In (R-3m)
functional: PET-OMat-S (machine-learned potential)
remark: doubtful
highest zone-centre vibration of the computed cell: 100.3 cm⁻¹

MoReS2Se2 (P3m1)
functional: PBE+D3(BJ)
density of states within about 0.2 eV of the Fermi level: 0.485 states/eV per atom

ScTi₃N₄ (Pm-3m)
functional: PBE
volume: 10.0 Å³/atom

Cd₅HgSe₂Te₄ (P3m1)
functional: PBE
formation energy: -0.44 eV/atom

HgMnSSe (Cm), +3% biaxial strain in the (001) plane
functional: PBEsol
magnetic moment: 0.00 μB/atom

HfZrO₄ (P-4m2)
functional: PBEsol
lowest optical phonon at the zone centre (negative if imaginary): 110.4 cm⁻¹

NiAu (C2/m), -3% biaxial strain in the (100) plane
functional: SevenNet-l3i5 (machine-learned potential)
volume: 14.2 Å³/atom

MgCdTe₂ (P3m1)
functional: HSE06@PBE
computed band gap: 1.93 eV

δ-NbN, under an applied pressure of 10 GPa
functional: PBE
volume: 10.5 Å³/atom
lab value: NbN (Fm-3m) at ambient pressure: volume 10.47 Å³/atom (diffraction)

beta-MgCl₂ (P-3m1), +1.5% isotropic strain within the (0001) plane
functional: HSE06@PBE
computed smallest direct gap: 6.712 eV
lab value: unstrained MgCl2 (R-3m): band gap 9.2 eV

Ba2NiWO6 (Fm-3m)
functional: PBE
volume: 13.4 Å³/atom
lab value: volume 13.12 Å³/atom (diffraction)

MnN (Fm-3m)
functional: SevenNet-0 (machine-learned potential)
remark: not the ground state
volume: 8.8 Å³/atom

ZrWSi2 (P-6m2)
functional: PBE
density: 7.860 g/cm³
mean distance to the nearest neighbour: 2.471 Å
lattice constant a: 3.920 Å
lattice constant c: 5.258 Å
mean distance from the Si site to its 7 nearest neighbours: 2.578 Å

MoS₂, nanosheet, ε_biax = +2.4% in plane
functional: LDA
computed band gap: 1.28 eV

In₂S₃ (R-3m), +1.5% isotropic strain within the (0001) plane
functional: PBE+D3(BJ)
energy relative to the unstrained cell: 4.169 meV/atom
mean in-plane stress, positive in tension: 2.017 GPa

TiSiO₄ (C2), +0.5% isotropic strain within the (001) plane
functional: PBEsol
volume: 20.7 Å³/atom

Hf₄AlN₃ (P6₃/mmc)
functional: PBE
density of states within about 0.4 eV of the Fermi level: 0.244 states/eV per atom

Sr₂HfMnO₆ (P4/mmm)
functional: PBEsol
remark: not the ground state; doubtful
density of states within about 0.2 eV of the Fermi level: 0.148 states/eV per atom
spin polarisation near the Fermi level: 88.90 %

Ga₃AlN₄ (P-43m), uniaxial [111] strain of -1%
functional: PBEsol
lowest optical phonon at the zone centre (negative if imaginary): 189.0 cm⁻¹
mean electronic relative permittivity: 5.487
long-wavelength refractive index (mean over directions): 2.342
birefringence (extraordinary less ordinary index): -0.015

Na₅AuSb₂ (R-3m)
functional: PBE
hole mass (harmonic mean over directions): 0.378 m_e

ZrN (P6₃/mmc), uniaxial [0001] strain of -0.5%
functional: AM05
density of states within about 0.2 eV of the Fermi level: 0.256 states/eV per atom

Hg₃SeTe₂ (P3m1)
functional: PET-OMAD-S (machine-learned potential)
elastic constant C44: 10.13 GPa
Poisson's ratio (Hill average): 0.373
longitudinal speed of sound in a polycrystal: 2.719 km/s
transverse speed of sound in a polycrystal: 1.223 km/s
elastic Debye temperature: 128.4 K

MgHgZnTe₃ (Cm)
functional: r2SCAN
computed smallest direct gap: 1.249 eV

orthorhombic InS
functional: GW (G0W0 from PBE)
computed band gap: 1.55 eV
lab value: band gap 2.11 eV (orthorhombic, single crystal, 10 K, optical absorption)

InYSb₂N₄ (Pmm2)
functional: AM05
remark: doubtful: it includes the strain energy of another functional's geometry
formation energy: -0.15 eV/atom

K₂PdPbO₄ (I-4m2), at the lattice parameters of Ag₂PdPbO₄
functional: LAK
density of states within about 0.2 eV of the Fermi level: 0.279 states/eV per atom

Cd2STe (P-4m2), +1.5% biaxial strain in the (110) plane
functional: Stillinger-Weber (force field)
remark: without LO-TO splitting
highest zone-center phonon: 357 cm-1

Dy₃Fe₆Ga₂ (Im-3m)
functional: PBE
volume: 16.4 Å³/atom

LT-TiPtGe, +1% isotropic strain within the (111) plane
functional: PET-MAD-S 1.6 (machine-learned potential)
volume: 17.8 Å³/atom

Suzuki phase Li₆MgF₈
functional: PBEsol+D3(BJ)
computed band gap: 8.40 eV

TaVSe₅ (I4mm), under an applied pressure of 4 GPa
functional: PBEsol
volume: 32.8 Å³/atom

Ge₄SSe₂Te (Pm)
functional: PBE0@PBE
computed smallest direct gap: 1.773 eV